Q: What does DFT-PBE give for SrAl₂ZrO₆ [R32, rhombohedral]?
A: The volume is 10.5 Å³ per atom.

Q: What does DFT-PBEsol give for Ba2BiNbO6 [P4/mmm] (at 7.5 GPa)?
A: The volume is 14.8 Å³ per atom.

Task: estimate the DFT-PBEsol result for Ge7Se6Te [C2/m] (at 3 GPa).
Answer: volume 21.1 Å³ per atom

Task: estimate the vdW-DF-cx result for Pb₂NiSe₂Te [P3m1, trigonal].
Answer: volume 24.7 Å³ per atom

Q: What does SevenNet-l3i5 (machine-learned potential) give for MoMn3O8 [P2/m] (-2% biaxial strain in the (001) plane)?
A: The volume is 10.6 Å³ per atom.

Q: What does SevenNet-0 (machine-learned potential) give for CaZrO₃ [P4mm, tetragonal]?
A: The volume is 14.9 Å³ per atom.
As measured, CaZrO3 (Pm-3m) has a volume of 12.99 Å³/atom (diffraction).

Q: What does PET-MAD-S 1.6 (machine-learned potential) give for Al₂NP [R3m, rhombohedral] (+2% axial strain in the [11̄00] direction)?
A: The volume is 15.1 Å³ per atom.

Q: What does PET-OMat-S (machine-learned potential) give for SrYCoO₄ [Cmcm, orthorhombic] (Amm2 configuration, 78% heteroatomic pairs)?
A: The volume is 12.2 Å³ per atom.